DFT results

InAlNSb in R3m, No. 160 | PET-MAD-S 1.6 (machine-learned potential) | E<sub>f</sub>: -0.10 eV atom⁻¹
HfSiO<sub>4</sub> (hafnium orthosilicate) in P6<sub>3</sub>mc, No. 186 | MACE-MPA-0 (machine-learned potential) | E<sub>f</sub>: -3.19 eV atom⁻¹ [measured: HfSiO4 (I41/amd): formation enthalpy = -2050 kJ/mol (powder, 298 K, drop solution calorimetry)]
ZrSnTe in P4/nmm, No. 129, neutral Zr interstitial, 24-atom cell | LAK | average DOS within approximately ±0.4 eV of the Fermi level: 0.448 states/eV per atom
VMoS<sub>2</sub>Te<sub>2</sub> in P-6m2, No. 187 | r2SCAN | largest on-site spin moment: 1.255 μB
GaAlNAs in P3m1, No. 156, neutral Al-on-Ga antisite defect (4-fold site), 32-atom cell | r2SCAN | avg. 1NN radial relaxation around the defect (+ outward, − inward): -0.069 angstrom | maximum host-atom displacement: 0.078 angstrom
ZrTiCoSi<sub>2</sub> (100) in I-4m2, No. 119, 3.8 Å film | r2SCAN | net spin moment: 0.19 μ_B/atom
HfSnO<sub>4</sub> (100) in Cmmm, No. 65, 6.8 Å film | PBEsol | mean nearest-neighbour distance: 2.001 angstrom | extent of the slab's atomic coordinates along the surface normal: 6.337 angstrom | shortest interatomic distance d<sub>min</sub>: 1.959 angstrom
Pt<sub>2</sub>Rh (0001) in P-3m1, No. 164, 13.6 Å film | WC (remark: doubtful: it includes the strain energy of another functional's geometry) | E<sub>surf</sub>: 1.87 J m-2
Sc<sub>3</sub>InN<sub>4</sub> in Cmmm, No. 65, Sn on the In site, 1 in 4 | PBE (remark: doubtful: it includes the strain energy of another functional's geometry) | ΔE<sub>sub</sub>: 0.92 eV
NaYbS<sub>2</sub> in R-3m, No. 166, neutral Xe interstitial defect, 28-atom cell, from the pure elements | PBEsol | ΔE<sub>f</sub>: 5.38 eV
GeSiN<sub>2</sub>O (010) in Cm, No. 8, 4.5 Å film | r2SCAN | VBM depth below vacuum: 6.54 eV
GaAlAs2 in Cm, Si substituting for As (site 2 of 6), 5.56% Si | PBE | calculated widest DOS gap near the Fermi level E<sub>F</sub>: 0.870 eV | calculated HOMO-LUMO gap: 0.000 eV
GaAl2PAs2 in Imm2, neutral As vacancy, 30-atom cell | PBE+D3 (remark: doubtful: the moment doesn't fit the electron count, so bands are partly filled on this k-mesh) | net μ<sub>spin</sub> per cell: 0.790 μB | largest on-site spin moment: 0.301 μB
Mg<sub>2</sub>CdZnO<sub>4</sub> (11-20) in P3m1, No. 156, 8.4 Å film | HSE06 | calculated E<sub>g</sub> (direct): 2.977 eV
Ba2YTaO6 in Fm-3m, (110) surface, 6.0 Å film | PBEsol | VBM depth below vacuum: 5.05 eV
RhIrO<sub>4</sub> (100) in Cmmm, No. 65, 12.8 Å film | PBE | vacuum work function: 6.37 eV
RbKLa2Te4 in C2/m, (010) surface, 4.7 Å film | PBE | calculated E<sub>g</sub> (direct): 2.367 eV
HfSn2Se6 in C2/m, neutral Cu interstitial, 27-atom cell, from the pure elements | MACE-MPA-0+D3(BJ) (machine-learned potential) | ΔE<sub>f</sub>: -0.08 eV
AlOCl (aluminum oxide chloride) in Pmmn, No. 59, sheet, 3 layers | HSE06@PBE | VBM depth below vacuum: 8.87 eV
TaWSe<sub>4</sub> in C2/m, No. 12, sheet, 2 layers | LDA | vacuum work function: 5.70 eV
CuAl2-type Ta2Ni in I4/mcm, (101) surface, 5.8 Å film | r2SCAN (remark: doubtful: it includes the strain energy of another functional's geometry) | E<sub>surf</sub>: 2.95 J m-2
3C-germanium carbide, P on the Ge site, 1 in 16 | r2SCAN (remark: doubtful) | net μ<sub>spin</sub> per cell: 0.309 μB | largest on-site spin moment: 0.008 μB
Ca<sub>2</sub>PtZn in Amm2, No. 38 | PBE | mean atomic volume: 24.9 Å³/atom
Ni<sub>3</sub>Ga<sub>4</sub> (001) in C2/m, No. 12, 9.1 Å film | PBE | vacuum work function: 4.29 eV
In<sub>2</sub>GaSb<sub>3</sub> in P3m1, No. 156 | PBEsol | incompressibility: 45 GPa
chalcopyrite LISe in I-42d, No. 122 | PBE | mean atomic volume: 27.2 Å³/atom
MgZn<sub>3</sub>O<sub>4</sub> (11-20) in P3m1, No. 156, 6.6 Å film | HSE06@PBE | electron affinity (EA): 3.96 eV
SiGe in P-3m1 | PBE0@PBE | calculated widest DOS gap near the Fermi level E<sub>F</sub>: 1.754 eV | calculated HOMO-LUMO gap: 1.754 eV [measured: Si0.5Ge0.5 (alloy, amorphous): optical gap = 1.45 eV (film, hydrogenated a-Si,Ge:H, about 50 at.% Ge, glow discharge, Tauc plot)]
In<sub>2</sub>GaAl<sub>3</sub>N<sub>6</sub> in P31m, No. 157 | PBE | lattice parameter a: 5.689 angstrom | lattice constant c: 5.362 angstrom | volumetric mass density: 5.130 g/cc | mean nearest-neighbour distance: 1.953 angstrom | shortest interatomic distance d<sub>min</sub>: 1.890 angstrom
HfZrNbN<sub>3</sub> in Imm2, No. 44 | PET-MAD-S 1.6 (machine-learned potential) | mean atomic volume: 11.6 Å³/atom
Ta<sub>6</sub>CN<sub>2</sub> in P-31m, No. 162, F on the N site, 1 in 6 | SevenNet-l3i5 (machine-learned potential) | ΔE<sub>sub</sub>: 1.35 eV
HfTiSi<sub>6</sub>O<sub>16</sub> in C2, No. 5 | PBE (remark: doubtful: it includes the strain energy of another functional's geometry) | E<sub>f</sub>: -2.89 eV atom⁻¹